Within DFT (PBEsol), rhombohedral Zr$_3$Si$_3$N$_8$ (space group R$\bar{3}$m, no. 166) (+1% [11$\bar{2}$0] uniaxial strain) (remark: doubtful) is found to have a hole effective mass (harmonic mean over directions) of 0.615 m_e.
tetragonal SnZr$_3$Ba$_4$O$_{12}$ (space group P4/mmm, no. 123) was studied in DFT (PBEsol), where its V/N equals 14.5 Å³/atom.
Within non-SCC DFTB (tight binding), SiO2 (space group Ima2) (at 8 GPa) is found to have a V/N of 11.6 Å³/atom. Experimentally, SiO2 (P3221) at ambient pressure has a volume of 12.56 Å³/atom (diffraction).
Within SCAN, monoclinic WZrO$_4$ (space group Pc, no. 7) is found to have a density of states within about 0.4 eV of the Fermi energy of 0.349 states/eV per atom.
tetragonal Co$_2$TmAs$_2$ (space group P4/nmm, no. 129) was studied in DFT (PBE), where its cell length a equals 4.064 Å and its lattice parameter c equals 9.378 Å.
La3YO6 (space group Pm) was studied in r2SCAN meta-GGA, where its cell length a equals 6.046 Å, its b equals 3.878 Å, its lattice parameter c equals 6.692 Å, its calculated density equals 6.366 g/cc, its avg. NN distance r$_{NN}$ equals 2.346 Å and its lattice angle β of the conventional cell equals 90.22 °.
hexagonal Bi$_2$Ag$_3$Cs$_3$ (space group P$\bar{6}$m2, no. 187) was studied in DFT (PBEsol), where its formation enthalpy equals 0.22 eV/atom.
Within DFT (PBE), tetragonal TiHfPb$_2$O$_6$ (space group P4mm, no. 99) (pressurized to 5 GPa) is found to have a cell length a of 4.010 Å, a lattice parameter c of 8.223 Å, a calculated density of 9.250 g/cc, an avg. NN distance r$_{NN}$ of 2.080 Å, a minimum first-shell coordination distance d$_{min}$ of Hf of 1.976 Å and a longest Hf bond length in the first coordination shell of 2.036 Å.
hexagonal SnO$_2$ (space group P6$_2$22, no. 180) was studied in r2SCAN meta-GGA, where its formation enthalpy equals -1.39 eV/atom. When SnO2 (P42/mnm) is measured, the formation enthalpy is -570 kJ/mol.
orthorhombic AlMn$_2$P$_2$ (space group Cmmm, no. 65) was studied in DFT (PBEsol), where its density of states within about 0.2 eV of the Fermi energy equals 0.757 states/eV per atom, its spin polarization near E$_F$ equals -2.78 % and its maximum local spin moment equals 1.900 Bohr magnetons.
Within DFT-LDA, trigonal GaInSe$_2$ (space group P$\bar{3}$m1, no. 164) ((0001)-plane biaxial strain: -1.2%) is found to have a V/N of 25.2 Å³/atom.
Within PET-OMat-S (machine-learned potential), cubic Cu$_2$O (space group Pn$\bar{3}$m, no. 224) is found to have a wavenumber of the lowest-lying optical phonon at the Brillouin zone centre (negative if imaginary) of 42.61 1/cm.
Within DFT (PBE), tetragonal In$_2$PAs (space group P$\bar{4}$m2, no. 115) ((110)-plane biaxial strain: +2%) is found to have a strain energy per atom of 4.796 meV atom⁻¹ and a mean in-plane stress σ$_∥$ (positive = tensile) of 1.393 GPa.
Within CHGNet 0.3.0 (machine-learned potential), FeZnSSe (space group Cm) (+2.4% biaxial strain in the (001) plane, other dimensions held) is found to have a strain energy per atom of 6.250 meV atom⁻¹ and a mean in-plane stress σ$_∥$ (positive = tensile) of 2.006 GPa.
Within r2SCAN meta-GGA, BaZrTe3 (space group Pnma) is found to have a bulk elastic modulus of 35 GPa.
Within DFT (PBE), tetragonal TaTi$_2$LaO$_8$ (space group I$\bar{4}$m2, no. 119) is found to have a calculated density of 5.614 g/cc, an avg. NN distance r$_{NN}$ of 1.896 Å, a cell length a of 7.094 Å, a lattice parameter c of 6.390 Å and an average of the 4 shortest interatomic distances from the Ti site of 1.829 Å.
Within DFT (PBE), trigonal Zn$_5$Cd$_2$MgSe$_8$ (space group P3m1, no. 156) is found to have a formation enthalpy of -0.74 eV/atom.
cubic ZrBaO$_3$ (space group Pm$\bar{3}$m, no. 221) ((110)-plane biaxial strain: -1.6%) was studied in DFT (PBE), where its static dielectric constant ε$_0$ equals 59.4. In experiments on unstrained ZrBaO3 (cubic perovskite, Pm-3m), the static permittivity is 36 (ceramic, 300 K, dielectric spectroscopy).
Within WC, rhombohedral In$_3$Sc$_4$N$_7$ (space group R3m, no. 160) is found to have a formation enthalpy of -1.32 eV/atom.
Within DFT (PBE), rhombohedral Rh$_3$Se$_8$ (space group R$\bar{3}$, no. 148) is found to have a formation enthalpy of -0.36 eV/atom.
hexagonal PbGe (space group P6$_3$mc, no. 186) was studied in SevenNet-l3i5 (machine-learned potential), where its bulk elastic modulus equals 33 GPa.
Within DFT (PBEsol), cubic Al$_3$GaN$_4$ (space group P$\bar{4}$3m, no. 215) (+1.6% (001) biaxial strain, out-of-plane dimension fixed) is found to have a static dielectric constant ε$_0$ of 9.3.
CsRbTl2Cl6 (space group F-43m) was studied in LAK (remark: doubtful: it includes the strain energy of another functional's geometry), where its formation enthalpy equals -1.58 eV/atom.
Within DFT (PBEsol), orthorhombic InAlLa$_2$GeSi (space group Imm2, no. 44) is found to have a calculated energy band gap of 0.00 eV.